Ba$_3$CrN$_3$ (space group P6$_3$/m) by first-order quasi-harmonic phonons in HSE06 (with r2SCAN's k-mesh correction) → quasi-harmonic atomic volume at 300 K (HSE06) 23.90 A^3/atom, fraction of the positive contribution to thermal expansion canceled by modes with negative Grüneisen parameters at 300 K (HSE06) 4 %
B$_4$La$_2$Rh$_4$Ru (space group Fmmm) by first-order quasi-harmonic phonons in HSE06 (with r2SCAN's k-mesh correction) → quasi-harmonic atomic volume at 300 K (HSE06) 14.15 A^3/atom, fraction of the positive contribution to thermal expansion canceled by modes with negative Grüneisen parameters at 300 K (HSE06) 0.00 %
NbBO4 (space group I41/amd) by first-order quasi-harmonic phonons in HSE06 (with r2SCAN's k-mesh correction) → quasi-harmonic atomic volume at 300 K (HSE06) 8.85 A^3/atom, fraction of the positive contribution to thermal expansion canceled by modes with negative Grüneisen parameters at 300 K (HSE06) 2 % [measured: volume = 8.81 Å³/atom (diffraction)]
Lu2Si2O7 (space group C2/m) by first-order quasi-harmonic phonons in HSE06 (with r2SCAN's k-mesh correction) → quasi-harmonic atomic volume at 300 K (HSE06) 12.70 A^3/atom, fraction of the positive contribution to thermal expansion canceled by modes with negative Grüneisen parameters at 300 K (HSE06) 27 % [measured: volume = 12.51 Å³/atom (293 K, diffraction)]
HfZr2C2 (space group C2/m) by first-order quasi-harmonic phonons in HSE06 (with r2SCAN's k-mesh correction) → quasi-harmonic atomic volume at 300 K (HSE06) 15.44 A^3/atom, fraction of the positive contribution to thermal expansion canceled by modes with negative Grüneisen parameters at 300 K (HSE06) 0.00 %
LiNb$_3$O$_8$ (space group P2$_1$/c) by first-order quasi-harmonic phonons in HSE06 (with r2SCAN's k-mesh correction) → quasi-harmonic atomic volume at 300 K (HSE06) 11.61 A^3/atom, fraction of the positive contribution to thermal expansion canceled by modes with negative Grüneisen parameters at 300 K (HSE06) 0.00 % [measured: volume = 11.39 Å³/atom (diffraction)]
Nb$_2$O$_4$Sr (space group Pbcm) by first-order quasi-harmonic phonons in HSE06 (with r2SCAN's k-mesh correction) → quasi-harmonic atomic volume at 300 K (HSE06) 13.36 A^3/atom, fraction of the positive contribution to thermal expansion canceled by modes with negative Grüneisen parameters at 300 K (HSE06) 0.00 %
AgAlTe2 (space group I-42d) by first-order quasi-harmonic phonons in HSE06 (with r2SCAN's k-mesh correction) → quasi-harmonic atomic volume at 300 K (HSE06) 31.08 A^3/atom, fraction of the positive contribution to thermal expansion canceled by modes with negative Grüneisen parameters at 300 K (HSE06) 15 % [measured: volume = 29.31 Å³/atom (diffraction)]